DFT results

Within HSE06, Ta2Pt2GaAl (R3m) is found to have a computed least direct gap of 1.43 eV, a density of 12.94 g/cm³ and an energy above competing phases of 25 meV/atom. tetragonal CuKI2 (I4/mcm) was studied in r²SCAN+rVV10 (remark: without LO-TO splitting), where its highest zone-center phonon equals 157 cm-1. PbSb2O6-type SrSb2O6 (P-31m) was studied in r2SCAN, where its electronic permittivity by r2SCAN equals 3.24. Within r²SCAN, of the electrons alone, at long wavelengths, orthorhombic PdK2P2 (Cmcm) is found to have a birefringence of 0.906 and a refractive index of 2.620. Within HSE06, rhombohedral TiAlLaPbO6 (R3) is found to have a computed least direct gap of 3.95 eV and a computed band gap with spin-orbit coupling of 3.72 eV. rhombohedral TaSeS (R3m) was studied in LDA, where its formation energy equals -1.0 eV/atom. CsNaCuI3 (Cmcm) was studied in r²SCAN+rVV10, where its static dielectric constant equals 6. Within LDA, orthorhombic AlRbCl4 (Fddd) is found to have a depth of absorption at 30.4 nm by TDDFT of 145.3 nm, a depth of absorption at 58.4 nm by TDDFT of 13.0 nm, a reflectance at 30.4 nm by TDDFT of 0.29 %, a reflectance at 58.4 nm by TDDFT of 5.3 % and a depth of absorption at 30.4 nm over that at 58.4 nm of 11.2. rhombohedral AgNa2Sb (R3m) was studied in r²SCAN+rVV10, where its volume equals 24 Å³/atom. In the lab, AgNa2Sb (Cmcm) shows a volume of 26.50 Å³/atom (diffraction). tetragonal AlCdBO4 (I-4) (start: r²SCAN) was studied in G0W0 from r²SCAN, where its least direct gap by G0W0 from r2SCAN equals 6.40 eV and its excess of the least direct gap over the band gap by G0W0 from r2SCAN equals 0.48 eV. trigonal Mg5CaSb2As2 (P-3m1) was studied in HSE06, where its computed least direct gap equals 1.33 eV. rhombohedral Tl2GeSe2 (R-3m) was studied in r²SCAN+rVV10, where its density equals 7.74 g/cm³, its energy above competing phases equals 116 meV/atom, its cohesive energy equals 3.14 eV/atom and its states at Fermi level equals 0.03 per eV per atom.